Simulation summary

TaF$_{4}$ in I4/mmm (biaxial ε$_{∥}$ = -3%, (001) plane) was studied in r2SCAN+D3(BJ) (remark: doubtful), where its lattice constant c equals 7.815 angstrom and its perpendicular strain ε$_{⊥}$ along the (001) normal equals -0.875 %.
Experimentally, RbAu3Se2 (P-3m1) has a = 6.112, c = 5.224 Å (diffraction). Within HSE06, RbAu3Se2 in P-3m1 (remark: doubtful: two programs disagree under PBEsol) is found to have a lattice constant c of 5.654 angstrom.
In the lab, unstrained Cu2ZnGeTe4 (stannite, I-42m) shows a density of 6.067 g/cm³ (300 K, X-ray). Within r2SCAN, Cu2ZnGeTe4 in I-4 (-0.5% biaxial strain in the (110) plane) is found to have a lattice constant c of 11.93 angstrom, a mass per unit volume of 5.960 g/cm³, an average nearest-neighbor distance ⟨d$_{NN}$⟩ of 2.573 angstrom, a minimum distance from Zn to its nearest neighbors of 2.629 angstrom, a longest Zn bond length in the first coordination shell of 2.633 angstrom and a perpendicular strain ε$_{⊥}$ along the (110) normal of 0.351 %.
Measurements on unstrained Cu2CdSnSe4 (tetragonal, I-42m) find c = 11.404 Å and a density of 5.77 g/cm³ (calculated from lattice parameters, X-ray). stannite Cu$_{2}$CdSnSe$_{4}$ (biaxial ε$_{∥}$ = -3.6%, (100) plane) was studied in r2SCAN, where its lattice constant c equals 11.06 angstrom, its mass per unit volume equals 5.857 g/cm³, its average nearest-neighbor distance ⟨d$_{NN}$⟩ equals 2.452 angstrom, its minimum distance from Se to its nearest neighbors equals 2.401 angstrom, its longest Se bond length in the first coordination shell equals 2.645 angstrom and its perpendicular strain ε$_{⊥}$ along the (100) normal equals 4.702 %.
When unstrained BaTiO3 (R3m) is measured, a = 5.654, c = 6.953 Å (diffraction). When unstrained BaTiO3 (tetragonal, P4mm) is measured, the density is 6000 kg/m³. Within r2SCAN, rhombohedral BaTiO$_{3}$ (uniaxial strain ∥ [11$\bar{2}$0]: +1.5%) is found to have a lattice constant c of 6.986 angstrom, a mass per unit volume of 5.901 g/cm³, an average nearest-neighbor distance ⟨d$_{NN}$⟩ of 2.058 angstrom, a minimum distance from O to its nearest neighbors of 1.848 angstrom, a longest O bond length in the first coordination shell of 2.235 angstrom and a mean transverse normal strain of -0.357 %.
Experimentally, unstrained SiS2 (I-42d) has a = 5.42, c = 8.718 Å (X-ray diffraction). Experimentally, unstrained SiS2 (Ibam) has a density of 2020 kg/m³ (298 K). Within r2SCAN, tetragonal SiS$_{2}$ (uniaxial strain ∥ [100]: +0.5%) is found to have a lattice constant c of 8.663 angstrom, a mass per unit volume of 2.284 g/cm³, an average nearest-neighbor distance ⟨d$_{NN}$⟩ of 2.136 angstrom, a minimum distance from Si to its nearest neighbors of 2.136 angstrom, a longest Si bond length in the first coordination shell of 2.136 angstrom and a mean transverse normal strain of -0.084 %.
Mg2ZnO3 in P4/nmm (+1.5% uniaxial strain along [100]) was studied in r2SCAN, where its lattice constant c equals 12.62 angstrom, its mass per unit volume equals 4.715 g/cm³, its average nearest-neighbor distance ⟨d$_{NN}$⟩ equals 2.091 angstrom, its minimum distance from Mg to its nearest neighbors equals 2.078 angstrom, its longest Mg bond length in the first coordination shell equals 2.127 angstrom and its mean transverse normal strain equals -0.328 %.
Ru$_{3}$Zn in P$\bar{6}$m2 (biaxial ε$_{∥}$ = -1%, (10$\bar{1}$0) plane) was studied in r2SCAN, where its lattice constant c equals 8.432 angstrom, its mass per unit volume equals 11.43 g/cm³, its average nearest-neighbor distance ⟨d$_{NN}$⟩ equals 2.602 angstrom, its minimum distance from Zn to its nearest neighbors equals 2.666 angstrom, its longest Zn bond length in the first coordination shell equals 2.720 angstrom and its perpendicular strain ε$_{⊥}$ along the (10$\bar{1}$0) normal equals 0.616 %.